First-principles data

GGA-PBE run on GeSi7 (space group P-43m), -1% uniaxial strain along [111] finished: lowest Γ-point phonon frequency excluding acoustic modes (imaginary reported as negative) = 116.7 cm-1
GFN1-xTB (tight binding) run on Ge11Si (space group Cm), -1% biaxial strain in the (010) plane finished: strain energy Es = 1.855 meV/atom, half-trace of the in-plane stress tensor (compression negative) = -1.223 GPa
GGA-PBE run on InLiOTe (space group Pmm2) finished: polycrystalline shear wave velocity = 1.602 km/s, Debye temperature from elastic constants = 190.9 K
PET-OMat-S (machine-learned potential) run on FeMnSb (space group P-62m) finished: lowest Γ-point phonon frequency excluding acoustic modes (imaginary reported as negative) = 52.69 cm-1
GGA-PBEsol run on ordered Rb0.4K0.6Cl (space group C2/m) finished: atomic volume = 27.3 Å³/atom
SevenNet-0 (machine-learned potential) run on CoNiSr2O6 (space group P4/mmm) finished: bulk modulus B0 = 114 GPa
LAK run on BFO (BiFeO3) (space group R3c) (remark: not the ground state; doubtful) finished: formation energy from the elements = -1.58 eV atom⁻¹
GGA-PBE run on MoHfN2 (space group P-3m1) finished: atomic volume = 11.0 Å³/atom
GGA-PBE run on GaCsS2-mC16, -1% uniaxial strain along [010] finished: atomic volume = 33.0 Å³/atom [observed: unstrained GaCsS2 (C2/c): volume 30.83 Å³/atom (diffraction)]
GGA-PBE run on ZrAl2BaO6 (space group R32) finished: electron effective mass = 1.20 m_e
LAK run on ZnSbS (space group Pnma) (remark: doubtful: it includes the strain energy of another functional's geometry) finished: formation energy from the elements = -0.45 eV atom⁻¹
GGA-PBEsol run on CdMg3S2Se2 (space group Cmm2), -0.75% biaxial strain in the (001) plane finished: calculated band gap = 2.09 eV
GGA-PBEsol run on VHfS4, 2D slab finished: DOS near EF (about ±0.2 eV) = 0.470 states/eV per atom, spin polarisation in the vicinity of the Fermi level = 80.82 %, largest on-site spin moment = 0.964 μ_B
GGA-PBE run on Sb2S3, sheet finished: electron affinity = 5.20 eV
PBE+D3(BJ) run on ordered HfS0.5Se1.5 (space group P3m1) finished: crystal density = 7.367 g/cm³, mean distance to the closest neighbouring atom = 2.626 Å, a = 3.688 Å, lattice constant c = 23.96 Å
GGA-PBEsol run on Mo2WN3 (space group P-6m2) finished: a = 2.826 Å, lattice constant c = 17.04 Å, crystal density = 11.77 g/cm³, mean distance to the closest neighbouring atom = 2.156 Å, minimum first-shell distance around Mo = 2.150 Å, longest Mo bond length in the first coordination shell = 2.177 Å
PET-MAD-S 1.6 (machine-learned potential) run on TlSr2AsI2 (space group P-6m2) finished: elastic stiffness constant C44 = 14.33 GPa
GW (G0W0 from PBEsol) run on gallium(III) nitride (GaN) (space group P63/mmc) finished: calculated direct gap Eg,dir = 2.051 eV [observed: GaN (P63mc): band gap 3.5 eV (bulk)]
rev-vdW-DF2 run on ordered W0.5Mo0.5S2 (space group P-6m2), +0.5% uniaxial strain along [0001] finished: calculated direct gap Eg,dir = 1.516 eV [observed: unstrained W0.5Mo0.5S2 (alloy, P63/mmc): smallest direct gap 1.86 eV (300 K, A exciton transition energy, exciton binding not added)]
GGA-PBEsol run on ordered Ge0.5Sn0.5S2 (space group I-4) finished: elastic stiffness constant C13 = 19.21 GPa, elastic stiffness constant C33 = 32.87 GPa, elastic stiffness constant C44 = 18.75 GPa, Poisson's ratio (Hill) = 0.248, polycrystalline longitudinal sound velocity = 2.953 km/s, polycrystalline shear wave velocity = 1.710 km/s
PET-OMat-S+D3(BJ) (machine-learned potential) run on ordered Cd0.5Hg0.5Cl2 (space group P-4m2) (remark: without LO-TO splitting) finished: ω_max(Γ) = 260 cm-1
DFT-LDA run on Mn3GaN (space group Pm-3m), spins ferromagnetic finished: total magnetic moment per atom = 0.62 μ_B/atom
DFT-LDA run on B2AlAsSb2 (space group P3m1) finished: atomic volume = 19.4 Å³/atom
GGA-PBE run on Pb4Zn4CoY2 (space group Pmm2), -1% biaxial strain in the (010) plane finished: calculated band gap = 0.00 eV